D022-TiGa3 by GGA-PBEsol -> D(E) averaged from about 0.2 eV below to about 0.2 eV above EF 0.376 states/eV per atom, average Fermi velocity 5.383 10⁵ m/s
SnSi3 [C2], neutral Sn vacancy, 32-atom cell, Si-rich by vdW-DF-C09 (remark: doubtful: it includes the strain energy of another functional's geometry) -> formation energy 2.44 eV
tetragonal IrPd2NiGe2 [P-4m2], (0 0 1)-oriented surface, 19.3 Å slab by GGA-PBE -> mean nearest-neighbor separation 2.485 Å, slab thickness between the outermost nuclei 17.16 Å, closest atom–atom distance 2.448 Å
trigonal MgZn5O6 [P31m], (10-10)-oriented surface, 9.7 Å slab by GGA-PBEsol -> surface energy γ 1.06 J/m2
anatase TiO2 [I41/amd] by Buckingham (force field) -> V/N 11.3 Å^3/atom [experimental value: volume 12.01 Å³/atom (diffraction)]
monoclinic Tl2SrPbI6 [C2/m] by GLLB-SC -> electron effective mass m* 0.41 mₑ
α-Ga4GeO8 [C2/m], neutral Ga vacancy (6-fold site), 26-atom cell by GGA-PBEsol -> total spin moment ms of the cell 3 Bohr magnetons, largest atomic spin magnetic moment 0.541 Bohr magnetons
rhombohedral Sb2Te3 [R-3m], sheet, layer count 2 by PBE+D3 -> VBM depth below vacuum 4.71 eV
monoclinic Na2ZnGeO4 [C2/m], (0 1 0)-oriented surface, 7.6 Å slab by GGA-PBE -> conduction band minimum below the vacuum level 2.99 eV
rhombohedral CdSnGe2Te2 [R3m], sheet, 1L by PBE+D3(BJ) -> mean nearest-neighbor separation 2.701 Å, z_max − z_min of the atomic positions 9.317 Å, lattice parameter a 4.153 Å
Cs2LiInCl4 [P4mm], Te substituting for Cl (next to 1 Li), 1 in 16 by r2SCAN0 -> calculated energy separation between the highest filled and lowest empty states 2.292 eV, total spin moment ms of the cell 1 Bohr magnetons, largest atomic spin magnetic moment 0.491 Bohr magnetons
trigonal In2GaSbAs2 [P3m1], (11-20)-oriented surface, 8.8 Å slab by PBE+D3(BJ) (remark: doubtful: it includes the strain energy of another functional's geometry) -> surface energy γ 0.62 J/m2
FeMoSi2 [P21] by GGA-PBE -> magnetic moment per atom 0.12 μB per atom
rhombohedral Pb2SSe [R-3m], (11-20)-oriented surface, 6.4 Å slab by r²SCAN -> E_vac − EF 4.33 eV
trigonal ScAlN2 [P3m1], Se_N center (site 2 of 6), 1 in every 18 substituted by MACE-MPA-0 (machine-learned potential) -> energy of substitution 2.07 eV
orthorhombic Cd2SnO4, (0 1 0)-oriented surface, 5.0 Å slab by LDA -> conduction band minimum below the vacuum level 5.20 eV